Simulation summary

Ag2 B1 In1 S4 (space group I-4); HISS; calculated lowest direct band-gap energy E_dir 2.931 eV
BaYAgSe3 (space group Cmcm); HSE12s; calculated lowest direct band-gap energy E_dir 2.417 eV
RhSbS (space group P213), (001) surface, 12.0 Å film; PBEsol; calculated lowest direct band-gap energy E_dir 0.293 eV
Au1 Fr1 Se1(100) slab (space group Cmcm), 3.6 Å slab; HSE06; calculated lowest direct band-gap energy E_dir 2.097 eV
Al2 Ga1 N3(100) slab (space group C2/m), 18.5 Å slab; HSEsol; calculated lowest direct band-gap energy E_dir 3.189 eV [observed: Al2 Ga1 N3 (alloy, P63mc): band gap = 4.87 eV (film, optical transmittance and reflectance)]
Au1 Ba2 P1(11-20) slab (space group R3m), 4.6 Å slab; r2SCAN; calculated lowest direct band-gap energy E_dir 1.399 eV
Cd1 O3 Sr2(10-10) slab (space group P-3m1), 15.4 Å slab; r2SCAN (remark: doubtful: the cells may differ in a second way, such as a distortion that only some of them made, so their differences needn't come from the stated change); calculated lowest direct band-gap energy E_dir 1.746 eV
ordered Sc0.2In0.6Ga0.2N(100) slab (space group Imm2), 6.9 Å slab; HISS (remark: doubtful: the cells may differ in a second way, such as a distortion that only some of them made, so their differences needn't come from the stated change); calculated lowest direct band-gap energy E_dir 2.094 eV